Calculated properties

CsKPtCl3Br3 in R3m, (11-20) surface, 7.5 Å film by PBE → mean distance to the nearest neighbour 2.638 Å, distance between the film's outermost nuclei 6.815 Å, shortest distance between two atoms 2.354 Å
Cd2ZnTe3 in P3m1, No. 156, (11-20) face, t_film = 6.8 Å by PET-MAD-S 1.6+D3(BJ) (machine-learned potential) → surface energy 0.42 J/m²
Ga2AsCl in Pmn21, No. 31, (100) face, t_film = 4.0 Å by PBEsol → mean distance to the nearest neighbour 2.422 Å, distance between the film's outermost nuclei 2.747 Å, shortest distance between two atoms 2.393 Å
In2Ga2AlAs5 in R3m, No. 160, neutral Ga antisite on the In site (GaIn) (site 1 of 2), 40-atom supercell by PBEsol → mean outward shift of the defect site's first shell of neighbours -0.128 Å, largest shift of a host atom 0.165 Å
α-Ge, (001) face, H-terminated 8.5 Å slab by r²SCAN+D3(BJ) → calculated band gap 1.61 eV
BiSb3 in R3m, No. 160, (11-20) face, t_film = 6.6 Å by PBEsol → surface energy 0.50 J/m²
Sn2GeSiO8 in Pmmm, neutral Ge-on-Sn antisite (site 1 of 2), 24-atom cell, from the pure elements by PBE → formation energy -0.01 eV
ordered Pd3Zn0.5Hg0.5 in P-6m2, No. 187 by LDA → highest zone-centre vibration of the computed cell 226.3 cm⁻¹, energy of mixing from Pd3Zn and Pd3Hg in the P63/mmc structure 19.56 meV/atom
hexagonal TaSi2, (0001) face, t_film = 11.0 Å by r²SCAN+SOC → work function 4.21 eV [expt.: TaSi2 (P6222): work function = 4.71 eV (298 K)]
WMo2 in Fmmm, (010) surface, 4.4 Å film by CHGNet 0.3.0 (machine-learned potential) → surface energy 2.03 J/m²
WSiC2 in P63mc, No. 186, Al substitutional on Si (AlSi), sublattice concentration 1/8 by PBEsol → density of states within about 0.4 eV of the Fermi level 0.391 states/eV per atom
Bi2TeSe2 in C2/m, No. 12 by PBE+D3(BJ) → formation energy -0.34 eV per atom [expt.: Bi2TeSe2 (R-3m): formation enthalpy = -128 kJ/mol]
RhAuPb4 in I422, No. 97, (100) face, t_film = 7.0 Å by PBEsol → work function 3.63 eV
orthorhombic InS, (001) face, t_film = 7.9 Å by HSE06@PBE → ionization potential 5.92 eV
ordered Sc0.5In0.5N in P4/mmm, No. 123 by MACE-MPA-0 (machine-learned potential) → formation energy -0.80 eV per atom
MoTe2 in P21/m, sheet, 3 layers by PBE+D3(BJ) → work function 4.46 eV [expt.: MoTe2 (1T' (monoclinic), P21/m): work function = 4.5 eV (film, UPS)]